First-principles data

Calculations on rhombohedral S (R-3m) with MACE-MPA-0+D3(BJ) (machine-learned potential) yield a V/N of 22.6 Å³ per atom. In experiments on S (Fddd), the volume is 25.76 Å³/atom (298 K, diffraction).

Calculations on trigonal WMo2Se4Te2 (P3m1) (+3.6% uniaxial strain along [11-20]) with HSE06+D3 yield a V/N of 22.8 Å³ per atom.

Calculations on B1 PbTe with DFT-r2SCAN yield a V/N of 34.9 Å³ per atom. In experiments on it, the volume is 33.73 Å³/atom (diffraction).

Calculations on monoclinic Cs2Sn2O5 (C2/m) with DFT-r2SCAN yield a V/N of 20.1 Å³ per atom.

With CHGNet 0.3.0+D3(BJ) (machine-learned potential), we obtain for C16H4Cl4N4 (P-1) (at 1 GPa) a V/N of 11.1 Å³ per atom. When C16H4Cl4N4 (P-1) at ambient pressure is measured, the volume is 12.89 Å³/atom (296 K, diffraction).

With HSE06+D3, we obtain for monoclinic Mg2CdI6 (C2/m) a V/N of 36.2 Å³ per atom.

With DFT-HSE06, we obtain for Rh3IrAl4 (P4/mmm) (at 10 GPa) a V/N of 12.6 Å³ per atom.

Calculations on orthorhombic Co5Al7 (Amm2) with MEAM (force field) yield a V/N of 13.0 Å³ per atom.

With DFT-HSE06, we obtain for rhombohedral LiCo2IO6 (R3) (+0.75% biaxial strain in the (10-10) plane) a V/N of 9.8 Å³ per atom.

With DFT-HSE06, we obtain for orthorhombic Ru2CuAl6 (Immm) a V/N of 16.5 Å³ per atom.

Calculations on cubic WZn7 (Fm-3m) with rMS-RPBEl yield a V/N of 14.3 Å³ per atom.

With DFT-PBEsol, we obtain for TaWNb2Si4Sb4 (I4mm) a V/N of 17.7 Å³ per atom.